First-principles data

ordered Ge0.3Si0.7 in Cm | LDA | a 12.80 Å | b lattice parameter 3.864 Å | unit-cell parameter c 9.452 Å
tantalum vanadium oxide (TaVO5) in P21/m | r2SCAN | a 3.914 Å | b lattice parameter 3.722 Å | unit-cell parameter c 12.40 Å | ρ_calc 5.734 g/cm³ | mean nearest-neighbour distance 1.797 Å | lattice angle β of the conventional cell 90.08 deg
copper iron tin sulfide (Cu2FeSnS4) in Fmm2 | PBEsol | a 7.624 Å | b lattice parameter 7.625 Å | unit-cell parameter c 10.53 Å
chromium iron oxide (CrFeO3) in R-3 | PBEsol | a 4.956 Å | unit-cell parameter c 13.53 Å
Ga2Al2GeO8 in C2/m | r2SCAN | a 11.92 Å | b lattice parameter 2.943 Å | unit-cell parameter c 9.283 Å | ρ_calc 4.910 g/cm³ | mean nearest-neighbour distance 1.840 Å | lattice angle β of the conventional cell 125.1 deg
ordered Zr0.5Ti0.5N in R-3m, point defect Hf_Zr, 25% Hf | PBEsol | a 3.100 Å | unit-cell parameter c 30.29 Å | ⟨d⟩ from the doped site to its 6 NNs 2.210 Å | change in average atomic volume -0.406 %
InSbTe3 in R3m | PBE+D3(BJ) | a 4.276 Å | unit-cell parameter c 29.17 Å | ρ_calc 6.680 g/cm³ | mean nearest-neighbour distance 2.985 Å | avg. interlayer spacing 9.722 Å
HfZr3N4 in R-3m | PBEsol | a 3.209 Å | unit-cell parameter c 31.45 Å
BaMn2P2 in I4/mmm | PBE | a 3.800 Å | unit-cell parameter c 12.84 Å | ρ_calc 5.539 g/cm³ | mean nearest-neighbour distance 2.486 Å | min. internuclear distance 2.276 Å [measured: a = 4.038, c = 13.065 Å (ThCr2Si2-type tetragonal, 300 K, powder XRD)]
Sn2CGe in R3m, point defect P_Ge, 14.3% P | PBE | a 3.979 Å | unit-cell parameter c 19.93 Å | ⟨d⟩ from the doped site to its 4 NNs 2.575 Å | change in average atomic volume -0.348 %
platinum oxide (PtO) in P42/mmc | PBEsol | a 3.101 Å | unit-cell parameter c 5.266 Å | ρ_calc 13.84 g/cm³ | mean nearest-neighbour distance 2.034 Å | min. internuclear distance 2.034 Å [measured: a = 3.046, c = 5.348 Å (tetragonal, PtS type), density = 14.1 g/cm³]
A15 Ta3Sn, point defect Nb_Ta, 1 in 24 | PBE | a 5.320 Å | ⟨d⟩ from the doped site to its 14 NNs 3.094 Å | change in average atomic volume -0.027 %
scandium oxide (Sc2O3) in R-3c | PBEsol | a 5.312 Å | unit-cell parameter c 14.13 Å
MoSiC2 in P63mc, P substituting for C (3-fold site), 6.25% P | PBEsol | a 3.114 Å | unit-cell parameter c 11.26 Å | ⟨d⟩ from the doped site to its 3 NNs 2.168 Å | change in average atomic volume 2.839 %
TaNb2N3 in R32, C substituting for N, under -1% of biaxial strain in the (0001) plane, 1 in 12 | PBEsol | a 5.026 Å | unit-cell parameter c 8.618 Å | ⟨d⟩ from the doped site to its 6 NNs 2.205 Å | change in average atomic volume -0.024 %
BN in F-43m | PBE | a 3.624 Å [measured: a = 3.615 Å (zincblende, 298 K)]
rock salt InN | PBEsol | a 4.641 Å
zirconium molybdenum nitride (ZrMoN2) in P-6m2, point defect Cl_N, 1 in 18 | PBE | a 3.115 Å | unit-cell parameter c 5.527 Å | ⟨d⟩ from the doped site to its 7 NNs 2.593 Å | change in average atomic volume 5.150 %
ordered W0.5Mo0.5Se1.5Te0.5 in P3m1, point defect In_W, 1 in 4 | PBE+D3(BJ) | a 3.409 Å | unit-cell parameter c 12.80 Å | ⟨d⟩ from the doped site to its 6 NNs 2.683 Å | change in average atomic volume 3.414 %
zirconium silicide (Zr2Si) in I4/mcm | PBEsol | a 6.553 Å | unit-cell parameter c 5.262 Å | ρ_calc 6.189 g/cm³ | mean nearest-neighbour distance 2.743 Å | min. internuclear distance 2.631 Å [measured: a = 6.612, c = 5.294 Å (diffraction), density = 6 g/cm³ (C16)]
yttrium carbide (YC2) in Immm, point defect Ti_Y, under +1% of biaxial strain in the (100) plane, 1 in 8 | PBE | a 3.580 Å | b lattice parameter 3.714 Å | unit-cell parameter c 6.253 Å | ⟨d⟩ from the doped site to its 10 NNs 2.516 Å | change in average atomic volume -2.059 %
Ge3Si in P1 | r2SCAN | a 3.966 Å | b lattice parameter 6.871 Å | unit-cell parameter c 10.48 Å
Ti3MoSe4Te4 in P3m1, Bi substituting for Te (site 1 of 4), 6.25% Bi | rev-vdW-DF2 | a 3.521 Å | unit-cell parameter c 26.96 Å | ⟨d⟩ from the doped site to its 3 NNs 3.033 Å | change in average atomic volume -0.193 %
CoSb3 in Im-3 | r2SCAN | a 9.052 Å [measured: a = 9.039 Å (skutterudite, 298 K)]
WSiC2 in P3m1 | PBEsol | a 3.090 Å | unit-cell parameter c 5.588 Å
GaAlN2 in R-3m | PBE | a 2.951 Å | unit-cell parameter c 14.46 Å | ρ_calc 5.696 g/cm³ | mean nearest-neighbour distance 2.071 Å | mean bond length at the Ga site for 6-fold coordination 2.120 Å
SnGeSiN4 in Cc, point defect Nb_Sn, 1 in 4 | PBEsol | a 7.043 Å | b lattice parameter 9.906 Å | unit-cell parameter c 5.915 Å | ⟨d⟩ from the doped site to its 4 NNs 1.963 Å | change in average atomic volume -0.815 %
zirconium tin sulfide (ZrSn2S6) in C2/m | PBE+D3(BJ) | a 13.10 Å | b lattice parameter 3.649 Å | unit-cell parameter c 8.697 Å | ρ_calc 4.289 g/cm³ | mean nearest-neighbour distance 2.562 Å | lattice angle β of the conventional cell 103.9 deg
ordered Ga0.4Al0.6P0.4As0.6 in Cm | PBE | a 13.23 Å | b lattice parameter 3.993 Å | unit-cell parameter c 9.774 Å
copper sulfide (CuS), 2D form | PBEsol | a 4.426 Å | mean nearest-neighbour distance 2.270 Å | distance between the outermost atomic planes 1.011 Å | mean bond length at the S site for 4-fold coordination 2.270 Å
ordered In0.5Ga0.5As0.75Sb0.25 in Pm | PBE | a 7.037 Å | b lattice parameter 4.267 Å | unit-cell parameter c 7.503 Å
GeSi2N4 in Pm, point defect In_Si (site 1 of 4), 1 in 8 | PBEsol | a 7.847 Å | b lattice parameter 3.018 Å | unit-cell parameter c 7.965 Å | ⟨d⟩ from the doped site to its 4 NNs 2.018 Å | change in average atomic volume 4.745 %